{"compound": "lithium hydroxide", "space_group": "P4/nmm, tetragonal", "method": "optB86b-vdW", "volume per atom [Å³ per atom]": 9, "experiment": "volume 9.08 Å³/atom (diffraction)"}
{"compound": "MnB2O4", "space_group": "C2", "method": "r2SCAN+U", "volume per atom [Å³ per atom]": 8}
{"compound": "K₂CuNbSe₄", "space_group": "Fddd, orthorhombic", "method": "r2SCAN+rVV10", "volume per atom [Å³ per atom]": 28}
{"compound": "fct CoPt", "method": "r2SCAN+rVV10", "volume per atom [Å³ per atom]": 13, "experiment": "volume 13.34 Å³/atom (diffraction)"}
{"compound": "Mn₄Rh₅Sb", "space_group": "C2/m, monoclinic", "method": "r2SCAN+rVV10", "volume per atom [Å³ per atom]": 14}
{"compound": "FeScNb₂O₈", "space_group": "P2/c, monoclinic", "method": "r2SCAN+U", "volume per atom [Å³ per atom]": 11}
{"compound": "HoLuPt", "space_group": "P6̄2m, hexagonal", "method": "PBE", "volume per atom [Å³ per atom]": 24}
{"compound": "LuYAg₂Se₄", "space_group": "R3̄m, rhombohedral", "method": "r2SCAN+rVV10", "volume per atom [Å³ per atom]": 23}